DFT (PBEsol) predicts that PbSrHf2O6 (Fm-3m) has a mean electron mass of 0.36 electron masses.
WC predicts that tetragonal magnesium germanium arsenide (I-42d) (at the lattice parameters of MgSiAs<sub>2</sub>) has a mean electron mass of 0.08 electron masses.
r2SCAN meta-GGA gives tetragonal BaCaHf<sub>2</sub>O<sub>6</sub> (P4/mmm) a mean electron mass of 0.49 electron masses.
DFT-LDA gives monoclinic GeSiO<sub>4</sub> (P2<sub>1</sub>/c) (+1.5% [001] uniaxial strain) a mean electron mass of 0.37 electron masses.
DFT (PBE) predicts that a two-dimensional structure of WMoS<sub>4</sub> (uniaxially strained in-plane by +2%, normal to a shortest lattice vector, remaining dimensions unchanged) has a mean electron mass of 0.36 electron masses.
DFT (PBEsol) predicts that monoclinic Ta<sub>3</sub>VS<sub>10</sub> (Pm) has a mean electron mass of 1.57 electron masses.
DFT-LDA gives monoclinic AgH<sub>4</sub>YO<sub>4</sub> (P2/m) a mean electron mass of 0.41 electron masses.
r2SCAN meta-GGA gives trigonal Cd<sub>4</sub>Zn<sub>2</sub>S<sub>3</sub>Se<sub>3</sub> (P3m1) a mean electron mass of 0.14 electron masses.
vdW-DF-cx predicts that orthorhombic SrIn<sub>2</sub>Se<sub>4</sub> (Cccm) has a mean electron mass of 0.20 electron masses.
rev-vdW-DF2 gives trigonal ZrSnS<sub>3</sub>Se (P3m1) (under biaxial strain of +0.75% in the (0001) plane) a mean electron mass of 0.58 electron masses.
DFT (PBE) gives trigonal Cu<sub>2</sub>InGaO<sub>4</sub> (P-3m1) a mean electron mass of 0.47 electron masses.
DFT (PBEsol) predicts that rhombohedral IGZO (R3m) has a mean electron mass of 0.19 electron masses. When InGaZnO4 (R-3m) is measured, the electron mass is 0.2 m_e (Seebeck coefficient against carrier density).
AM05 gives monoclinic YSc<sub>2</sub>Al<sub>3</sub>N<sub>6</sub> (Cm) a mean electron mass of 0.29 electron masses.
DFT (PBE) gives tetragonal Sr<sub>2</sub>TiSnO<sub>6</sub> (P4/mmm) a mean electron mass of 0.68 electron masses.
DFT (PBE) gives CuPt-ordered InGaP<sub>2</sub> a mean electron mass of 0.06 electron masses. In the lab, InGaP2 (partially ordered, R3m) shows an electron mass of 0.08 m_e (film, from linear shift of interface free-electron to acceptor line in GaAs/InGaP2 heterostructure, magneto-photoluminescence).
r2SCAN meta-GGA gives rhombohedral lead metaniobate (R3) (under biaxial strain of +1% in the (0001) plane) (remark: doubtful) a mean electron mass of 5.70 electron masses.
PBE+D3 gives monoclinic In<sub>2</sub>GeSiO<sub>7</sub> (Cm) (under biaxial strain of -2% in the (001) plane) a mean electron mass of 0.30 electron masses.
DFT (PBEsol) predicts that zincblende zinc oxide has a mean electron mass of 0.11 electron masses. In the lab, ZnO (P63mc) shows an electron mass of 0.24 mₑ.
SCC-DFTB (tight binding) predicts that open-framework silicon (Si24) has a mean electron mass of 0.40 electron masses. Experiment gives Si (phase not stated) an electron mass of 0.19 m_e (lowest value of the anisotropic mass).
DFT (PBEsol) gives monoclinic LuGaAl<sub>2</sub>O<sub>6</sub> (Cm) a mean electron mass of 0.36 electron masses.
GFN1-xTB (tight binding) gives monoclinic W<sub>2</sub>Mo<sub>2</sub>S<sub>5</sub>Se<sub>3</sub> (Pm) (+2.4% [100] uniaxial strain, lateral dimensions fixed) a mean electron mass of 0.79 electron masses.
DFT (PBEsol) predicts that trigonal Mg<sub>3</sub>Zn<sub>3</sub>S<sub>5</sub>Se (P3m1) (remark: doubtful: the gap is so narrow that the bands may be inverted) has a mean electron mass of 0.27 electron masses.
DFT (PBEsol) predicts that cubic Cu<sub>4</sub>NBr (P-43m) has a mean electron mass of 0.45 electron masses.
rev-vdW-DF2 predicts that cubic cesium hexafluorosilicate (Fm-3m) has a mean electron mass of 0.51 electron masses.